DFT results

Within GFN1-xTB (tight binding), AlB3N4 in P-43m (+3.38% [110]/[001] shear strain) is found to have a calculated E_gap of 5.10 eV. Within GW (G0W0 from PBE), MgCN2 (magnesium carbodiimide) in R-3m is found to have a calculated E_gap of 6.25 eV. Experimentally, PdSi (Pnma) has a band gap of 0 eV (B31, a metal, no gap). Within r2SCAN meta-GGA, orthorhombic palladium monosilicide is found to have a calculated E_gap of 0.00 eV. Experiment gives unstrained GaAs (F-43m) a band gap of 1.43 eV (bulk). ZB gallium monoarsenide ((001) in-plane biaxial strain of +1.5%) was studied in HSE06 hybrid DFT, where its calculated E_gap equals 1.15 eV. Experimentally, LiCl (Fm-3m) has a band gap of 9.4 eV (rock salt, mostly low-temperature values). Within PBE0@PBE, B1 lithium chloride is found to have a calculated E_gap of 8.67 eV. When unstrained Ta2C (P-3m1) is measured, the band gap is 0 eV (a metal, no gap). Within RPBE, anti-CdI2-type ditantalum carbide ((0001) in-plane biaxial strain of -2.4%) is found to have a calculated E_gap of 0.00 eV. Measurements on unstrained CaSe (NaCl type, Fm-3m) find a band gap of 3.85 eV (single crystal, 2 K, indirect, X conduction band to Gamma valence band). Within GW (G0W0 from PBEsol), rock-salt calcium monoselenide in Fm-3m ((001) in-plane biaxial strain of +2%) is found to have a calculated E_gap of 3.61 eV. Within r2SCAN meta-GGA, AlAsGaN in Pmm2 is found to have a calculated E_gap of 0.00 eV. When BN (F-43m) is measured, the band gap is 6.4 eV (zincblende, 300 K). BN (boron nitride) in F-43m was studied in revTPSS, where its calculated E_gap equals 4.31 eV. BC2Sc2 in I4/mmm was studied in r2SCAN meta-GGA, where its calculated E_gap equals 0.00 eV. As measured, CdSe (F-43m) has a band gap of 1.7 eV (zincblende, 300 K). Within HSE06 hybrid DFT, zinc-blende cadmium(II) selenide in F-43m is found to have a calculated E_gap of 1.24 eV. Measurements on SrSe (Fm-3m) at ambient pressure find a band gap of 3.81 eV (single crystal, optical spectra). Within PBE+SOC, rock-salt strontium monoselenide in Fm-3m (under 6 GPa) is found to have a calculated E_gap of 1.75 eV. Measurements on RbBr (Fm-3m) find a band gap of 7.2 eV. Within DFT (PBE), rock-salt rubidium bromide in Fm-3m is found to have a calculated E_gap of 4.19 eV. In experiments on unstrained SiC (2H, P63mc), the band gap is 3.3 eV. Within HSE06@PBE, wurtzite carborundum ((10-10) in-plane biaxial strain of +1%) is found to have a calculated E_gap of 3.12 eV. Experimentally, unstrained BaO (rocksalt, Fm-3m) has a band gap of 4.0 eV. BaO (baria) in Fm-3m (same cell size and shape as SrO) was studied in B3LYP, where its calculated E_gap equals 2.74 eV. Within HSE06@PBE, BSb in F-43m is found to have a calculated E_gap of 1.23 eV.